Computed values

MgCd4ZnTe6 (Cm) was studied in DFT-PBE, where its harmonic average of the effective mass of holes over crystal directions equals 0.195 m₀.

Within DFT (LDA), NaTaO3 (R-3) (remark: doubtful) is found to have a harmonic average of the effective mass of holes over crystal directions of 2.309 m₀.

Within rVV10, ScBN2 (No. 51) is found to have a harmonic average of the effective mass of holes over crystal directions of 0.688 m₀.

KLaTi2O6 (Amm2) was studied in DFT-PBE (remark: doubtful), where its harmonic average of the effective mass of holes over crystal directions equals 1.282 m₀.

Within DFT-PBE, NaYZr2O6 (No. 225) (remark: doubtful) is found to have a harmonic average of the effective mass of holes over crystal directions of 1.375 m₀.

Within PBE+D3(BJ), 2H-tungsten diselenide is found to have a harmonic average of the effective mass of holes over crystal directions of 0.825 m₀. When WSe2 (1H monolayer, P63/mmc) is measured, the hole mass is 0.42 m_e (monolayer, doped, scanning SET compressibility).

Within DFT-r2SCAN, Ga2Al2PAs3 (No. 115) (-0.5% (001) biaxial strain) is found to have a harmonic average of the effective mass of holes over crystal directions of 0.232 m₀, an elastic strain energy of 0.415 meV atom⁻¹ and a mean in-plane stress σ∥ (positive = tensile) of -0.625 GPa.

cubic double perovskite Cs2NaBiI6 (-0.75% (111) biaxial strain) was studied in DFT-r2SCAN (remark: doubtful), where its harmonic average of the effective mass of holes over crystal directions equals 0.996 m₀.

Within AM05, CdPbSSe (No. 160) is found to have a harmonic average of the effective mass of holes over crystal directions of 0.453 m₀.

Ge5Si9 (No. 5) (+0.8% (001) biaxial strain) was studied in DFT-r2SCAN, where its harmonic average of the effective mass of holes over crystal directions equals 0.190 m₀, its elastic strain energy equals 1.582 meV atom⁻¹ and its mean in-plane stress σ∥ (positive = tensile) equals 1.498 GPa.

Within AM05, Cs2NaFeF6 (Fm-3m) (remark: doubtful) is found to have a harmonic average of the effective mass of holes over crystal directions of 8.002 m₀.

cubic LaAlO3 (Pm-3m) (+1.5% uniaxial strain along [110]) was studied in PBE+D3(BJ), where its harmonic average of the effective mass of holes over crystal directions equals 0.862 m₀, its elastic strain energy equals 2.635 meV atom⁻¹ and its σ (uniaxial, tension positive) equals 5.110 GPa.

Within DFT-PBEsol, ScSnSe2I (I-4m2) is found to have a harmonic average of the effective mass of holes over crystal directions of 0.316 m₀.

Within DFT-PBE, forsterite (magnesium orthosilicate) (-0.75% uniaxial deformation along [100]) is found to have a harmonic average of the effective mass of holes over crystal directions of 2.175 m₀, an elastic strain energy of 0.367 meV atom⁻¹ and a σ (uniaxial, tension positive) of -1.216 GPa.

Cd3Zn3STe5 (No. 8) (-1.5% (001) biaxial strain, out-of-plane dimension fixed) was studied in DFT (LDA), where its harmonic average of the effective mass of holes over crystal directions equals 0.202 m₀, its elastic strain energy equals 5.055 meV atom⁻¹ and its mean in-plane stress σ∥ (positive = tensile) equals -1.948 GPa.

Within r2SCAN+rVV10, bismuth monobromide (No. 12) is found to have a harmonic average of the effective mass of holes over crystal directions of 0.450 m₀.

WMoS2Se2 (P3m1) (+0.5% biaxial strain in the (0001) plane) was studied in DFT (LDA), where its harmonic average of the effective mass of holes over crystal directions equals 0.692 m₀.

Within PBE+U, CdVBiO6 (No. 2) is found to have a harmonic average of the effective mass of holes over crystal directions of 1.447 m₀.

Within DFT (LDA), Al8P3As5 (No. 6) (-3.6% uniaxial deformation along [001]) is found to have a harmonic average of the effective mass of holes over crystal directions of 0.276 m₀, an elastic strain energy of 12.07 meV atom⁻¹ and a σ (uniaxial, tension positive) of -4.984 GPa.

Within DFT-PBEsol, GaAl3N4 (No. 8) (-1.5% (001) biaxial strain) is found to have a harmonic average of the effective mass of holes over crystal directions of 0.664 m₀, an elastic strain energy of 6.035 meV atom⁻¹ and a mean in-plane stress σ∥ (positive = tensile) of -6.023 GPa.

Within DFT-PBEsol, Na2WO4 (Fd-3m) is found to have a harmonic average of the effective mass of holes over crystal directions of 4.211 m₀.

Within PBE+D3(BJ), BiSbSTe2 (R3m) (+2% biaxial strain in the (0001) plane) is found to have a harmonic average of the effective mass of holes over crystal directions of 0.138 m₀, an elastic strain energy of 5.272 meV atom⁻¹ and a mean in-plane stress σ∥ (positive = tensile) of 1.409 GPa.

SnSi4Ge5 (I-4) (-1.6% uniaxial strain along [001]) was studied in DFT (LDA), where its harmonic average of the effective mass of holes over crystal directions equals 0.152 m₀, its elastic strain energy equals 1.857 meV atom⁻¹ and its σ (uniaxial, tension positive) equals -1.700 GPa.

Within DFT-PBEsol, Cd5S3Se2 (No. 119) is found to have a harmonic average of the effective mass of holes over crystal directions of 0.226 m₀, a Hill-averaged shear modulus GH of 16.64 GPa, a modulus of elasticity (Hill average) of 45.52 GPa, an elastic stiffness constant C11 of 85.75 GPa and an elastic stiffness constant C12 of 36.07 GPa.